Calculated properties

Mg2AsCl (space group P4/mmm) by GGA-PBEsol -> min. optical phonon freq. at Γ (imag. as negative) 43.28 cm^-1
ZrBaN2 (space group P4/nmm) by MS0 -> volume 18.2 Å3/atom
Fe2BaSbAs (space group I4mm) by DFT-LDA (remark: doubtful: it includes the strain energy of another functional's geometry) -> formation energy from the elements -0.45 eV atom⁻¹
Bi2Sr2O7 (space group Imma), -0.5% equibiaxial strain in (010) by HSE -> min. optical phonon freq. at Γ (imag. as negative) 56.22 cm^-1
YZrInGa (space group P4mm) by OFR2 -> volume 21.5 Å3/atom
AuRb2F5 (space group P4/mmm) by r²SCAN (remark: doubtful: two programs disagree under PBEsol) -> unit cell dimension c 4.911 Å
ordered In0.5Al0.5Bi (space group P-4m2) by revTPSS -> calculated VBM–CBM gap 0.00 eV
PbSn2GeSe8 (space group P2/m), shear strain of +1.5% between the [100] and [010] directions by rVV10 (remark: without LO-TO splitting) -> highest phonon wavenumber at q = 0 (without LO–TO splitting) 182 cm^-1
CsCl-type RuSi (space group Pm-3m) by HSE -> calculated VBM–CBM gap 0.00 eV [experimental value: RuSi (P213): band gap 0.26 eV (electrical transport)]
HgCN2 (space group R-3m) by PBEsol0 -> volume 13.7 Å3/atom [experimental value: HgCN2 (P21/c): volume 15.25 Å³/atom (diffraction)]
BiSeO (space group I4/mmm) by MACE-MPA-0 (machine-learned potential) -> C11 118.2 GPa, C12 76.71 GPa, C13 48.31 GPa, C33 127.0 GPa, C44 -1.77 GPa
CdRh2Al (space group Fm-3m) by GGA-PBEsol -> formation energy from the elements -0.53 eV atom⁻¹
SnCuZr (space group P63/mmc) by DFT-LDA -> calculated VBM–CBM gap 0.00 eV
GeBiO2I (space group I4mm) by mBJ -> lowest photon energy hν with α ≥ 10 μm⁻¹ 3.496 eV, optical reflectance for 589 nm light 20.20 %, 589 nm refractive index 2.633, k (589 nm) 0.000, 193 nm refractive index 1.699, k (193 nm) 1.753
LaFClI (space group R3m), -0.75% equibiaxial strain in (0001) by rSCAN -> calculated VBM–CBM gap 3.30 eV
NiCo2Ge2 (space group R3m) by PBEsol+DMFT -> maximum PM-phase persistent d-shell moment 0.171 μ_B, maximum equal-time d-shell moment 1.391 μ_B, quasiparticle mass enhancement 1/Z 1.428
ordered BeSn0.5Si0.5P2 (space group I-4) by PET-OMAD-S (machine-learned potential) -> C44 65.21 GPa, Poisson's ratio (Hill) 0.240, longitudinal wave velocity of the polycrystalline aggregate 6.773 km s⁻¹, polycrystalline transverse sound velocity 3.962 km s⁻¹, Debye temperature ΘD from the average sound velocity 499.4 K
PGaSO6 (space group P312) by DFT-LDA (remark: doubtful) -> relative permittivity εr (electronic contribution, averaged over directions) 7.201, zero-frequency electronic refractive index (directional average) 2.683
GaAl2NP2 (space group Cm) by r²SCAN -> formation energy from the elements -0.74 eV atom⁻¹
AsSeCl (space group P3m1) by r2SCAN+D3(BJ) -> volume 23.9 Å3/atom
SnPt2MgSr (space group I-4m2) by GGA-PBEsol -> DOS near EF (about ±0.2 eV) 0.441 states/eV per atom, polycrystalline shear modulus in the Voigt-Reuss-Hill approximation 26.26 GPa, VRH Young's modulus 71.88 GPa, C11 110.8 GPa, C12 70.50 GPa, C13 81.31 GPa
Cs2Sr2PBi (space group P4mm) by r²SCAN -> relative permittivity εr (electronic contribution, averaged over directions) 5.723, zero-frequency electronic refractive index (directional average) 2.392
Ti2NP (space group R3m) by GGA-PBEsol -> DOS near EF (about ±0.2 eV) 0.132 states/eV per atom, polycrystalline shear modulus in the Voigt-Reuss-Hill approximation 147.3 GPa, VRH Young's modulus 358.6 GPa, C11 365.4 GPa, C12 97.92 GPa, C13 143.8 GPa
Hf4N (space group Pm-3m), ε = -2.25% along [001], all other strain components zero by SCAN+rVV10 -> DOS near EF (about ±0.2 eV) 0.798 states/eV per atom, strain energy Es 7.046 meV per atom, longitudinal stress in uniaxial tension (+) or compression (−) -6.456 GPa
Ca2AgO6I (space group R3), +4.5% uniaxial strain along [1-100], other dimensions held by r²SCAN (remark: without LO-TO splitting) -> highest phonon wavenumber at q = 0 (without LO–TO splitting) 666 cm^-1
Hf3Al4B2 (space group R32) by optB88-vdW -> volume 15.3 Å3/atom
Ni2PtPdTe8 (space group C2/m) by PBEsol+DMFT -> maximum PM-phase persistent d-shell moment 0.096 μ_B, maximum equal-time d-shell moment 1.008 μ_B, quasiparticle mass enhancement 1/Z 1.102
Co4AlTi3 (space group Im-3m) by MS2 -> DOS near EF (about ±0.4 eV) 0.469 states/eV per atom, spin polarization around the Fermi energy 76.35 %, largest atomic spin magnetic moment 1.112 μ_B
TaZr3Si4Te4 (space group I4mm) by r2SCAN+rVV10 (remark: doubtful) -> energy of mixing ΔE_mix (reference states: TaSiTe and ZrSiTe, both in space group P4/nmm) 8.107 meV per atom
CaHOF (space group R3m), +0.8% equibiaxial strain in (0001) by HSE (remark: without LO-TO splitting) -> highest phonon wavenumber at q = 0 (without LO–TO splitting) 3726 cm^-1
Pd (space group Fm-3m), +0.8% biaxial strain in the (110) plane by AM05 -> DOS near EF (about ±0.2 eV) 2.231 states/eV per atom, average Fermi velocity 2.961 10⁵ m/s, direction-averaged Drude plasma frequency 7.441 eV, (ρλ)_avg over directions 4.068 10⁻¹⁶ Ω m², strain energy Es 1.530 meV per atom, average in-plane stress (tensile positive) 2.185 GPa [experimental value: unstrained Pd (Fm-3m): plasma energy 5.5 eV]
NaYOsH6 (space group F-43m), at 8 GPa by GGA-PBEsol -> volume 8.6 Å3/atom